Calculated properties

When Bi2Si2O7 (C2/m) is calculated with hybrid DFT (HSE06), the calculated E_g^dir is 3.54 eV and the calculated E_g (with SOC) is 3.00 eV.
When NaAsS2 (P2_1/c) is calculated with r2SCANh, the calculated E_g^dir is 2.05 eV, the calculated E_g (with SOC) is 2.05 eV and the density ρ is 2.85 g cm⁻³. Experiment gives it a band gap of 2.23 eV and a density of 2.86 g/cm³ (monoclinic, directly measured density).
We ran hybrid DFT (HSE06) on RbScW2O8 (P-3m1) and found that its calculated E_g^dir is 5.81 eV and its calculated E_g (with SOC) is 5.68 eV.
We ran hybrid DFT (HSE06) on Hf2NaN3 (Cmcm) and found that its calculated E_g^dir is 1.62 eV and its calculated E_g (with SOC) is 1.60 eV.
When Mo2Ba3O7 (I4/mmm) is calculated with hybrid DFT (HSE06), the calculated E_g^dir is 1.44 eV.
When Ca5TeS4 (I4/mmm) is calculated with hybrid DFT (HSE06), the calculated E_g^dir is 2.66 eV.
When In9Cu7S16 (I-4) (spin polarization neglected) is calculated with r2SCANh, the calculated E_g^dir is 1.07 eV and the density ρ is 4.66 g cm⁻³.
We ran hybrid DFT (HSE06) on ZrCa3Si2O9 (P2_1/c) and found that its calculated E_g^dir is 6.46 eV.
We ran DFT (r2SCAN) on Mg3N2 (P-3m1) and found that its calculated E_g^dir is 2.34 eV. In the lab, Mg3N2 (anti-bixbyite, Ia-3) shows a band gap of 2.8 eV.
When Ca4O9P2 (P2_1) is calculated with hybrid DFT (HSE06), the calculated E_g^dir is 6.19 eV.
When Sn2Tl2S3 (C2/c) is calculated with hybrid DFT (HSE06), the calculated E_g^dir is 1.37 eV and the calculated E_g (with SOC) is 1.01 eV.
When Li4Co3Ti3Nb2O16 (Cm) is calculated with hybrid DFT (HSE06), the calculated E_g^dir is 2.80 eV.
We ran hybrid DFT (HSE06) on VRbO3 (Pbcm) and found that its calculated E_g^dir is 4.72 eV. Experimentally, it has a band gap of 3.1 eV (powder, 295 K, diffuse reflectance).
When V3LaO9 (C222_1) is calculated with HSEsol, the calculated E_g^dir is 4.33 eV, the density ρ is 3.50 g cm⁻³ and the ΔE vs. competing phases is 32 meV atom⁻¹.
When Cu2HgGeTeSe3 (Cm) is calculated with hybrid DFT (HSE06), the calculated E_g^dir is 0.43 eV and the calculated E_g (with SOC) is 0.31 eV.
We ran hybrid DFT (HSE06) on orthorhombic AlYO3 and found that its calculated E_g^dir is 7.35 eV.
We ran hybrid DFT (HSE06) on AgZn2BO4 (I-42m) and found that its calculated E_g^dir is 3.15 eV and its calculated E_g (with SOC) is 2.13 eV.
We ran hybrid DFT (HSE06) on BaTbAgTe3 (Cmcm) (remark: 4f levels left out) and found that its calculated E_g^dir is 1.65 eV and its calculated E_g (with SOC) is 1.13 eV.
We ran hybrid DFT (HSE06) on perovskite CrYO3 and found that its calculated E_g^dir is 4.52 eV.
When Bi4O7 (C222_1) (spin polarization neglected) is calculated with DFT (r2SCAN), the calculated E_g^dir is 1.11 eV. When Bi4O7 (P-1) is measured, the band gap is 1.89 eV (optical gap quoted from earlier work).
We ran hybrid DFT (HSE06) on SrNd2Al2O7 (I4/mmm) (remark: 4f levels left out) and found that its calculated E_g^dir is 5.13 eV and its calculated E_g (with SOC) is 4.73 eV.
When AgLaBaSe3 (Cmcm) is calculated with r2SCAN+rVV10, the calculated E_g^dir is 2.14 eV.
We ran hybrid DFT (HSE06) on GeAs2Se4 (R-3m) and found that its calculated E_g^dir is 0.67 eV and its calculated E_g (with SOC) is 0.61 eV.
When HgCd2Se2S (Cmc21) is calculated with hybrid DFT (HSE06), the calculated E_g^dir is 1.20 eV and the calculated E_g (with SOC) is 1.11 eV.